| Compound | Space group | Case | measured | Functional | Remark | Result |
|---|---|---|---|---|---|---|
| cubic HfAuGa intermetallic | F4̄3m, No. 216 | - | - | LDA | - | directionally averaged hole effective mass (harmonic mean) 0.763 m_e |
| rutile-type ZrO2 | P42/mnm | - | - | r2SCAN | doubtful | effective mass of electrons 0.82 m_e |
| orthorhombic SnGeO₄ | Cmmm, No. 65 | - | - | HSE06 | - | calculated band gap E_g 3.06 eV |
| tetragonal WV₄ intermetallic | I4/m, No. 87 | - | - | PBEsol | - | density of states N(E) averaged over approximately E_F ± 0.4 eV 1.373 states/eV per atom |
| tetragonal TaCo₃ intermetallic | I4/mmm, No. 139 | - | TaCo3 (Pm-3m): volume 12.36 Å³/atom (diffraction) | MACE-MPA-0 (machine-learned potential) | - | volume 12.3 Å3/atom |
| 2H-YCuO₂ | - | - | YCuO2 (phase not stated): optical gap 3.5 eV | DD-r²SCANH | - | calculated band gap E_g 4.53 eV |
| rhombohedral zinc metasilicate | R3c, No. 161 | - | - | PBEsol | - | elastic stiffness constant C33 380.6 GPa; elastic stiffness constant C44 127.4 GPa; maximum phonon frequency at Γ (simulation cell) 812.6 cm-1; median of the optical transition energies 11.35 eV; VRH Poisson's ratio 0.255; polycrystalline longitudinal sound velocity 8.918 km/s |
| L21 FeCo₂Al | - | - | FeCo2Al (alloy, Pm-3m): formation enthalpy -90 kJ/mol (298 K, high-temperature direct synthesis calorimetry) | r2SCAN | - | formation enthalpy -0.42 eV per atom |
| HfTiZr2Ta4Ge4 | P4mm | 2 + 2 superlattice | - | vdW-DF2 | - | density of states N(E) averaged over approximately E_F ± 0.4 eV 0.533 states/eV per atom |
| hcp palladium | P6₃/mmc, No. 194 | - | - | PBEsol+DMFT | - | largest long-lived d-shell local moment in the paramagnetic state 0.140 μ_B; maximum instantaneous local moment of a d shell 0.735 μ_B; mass enhancement m*/m 1.306 |
| monoclinic U₂SOTe₂ | P2₁/m, No. 11 | m/n superlattice, m = 2, n = 2 | - | PBEsol+SOC | - | calculated band gap E_g 0.00 eV |
| hexagonal aluminium diboride | P6/mmm, No. 191 | - | a = 3.01, c = 3.25 Å (C32), density 3.19 g/cm³ (298 K) | PBEsol | - | cell length a 2.998 Å; cell length c 3.260 Å; crystal density 3.181 g/cm3; ⟨d_NN⟩ 1.946 Å; average nearest-neighbor distance around Al (CN = 12) 2.377 Å |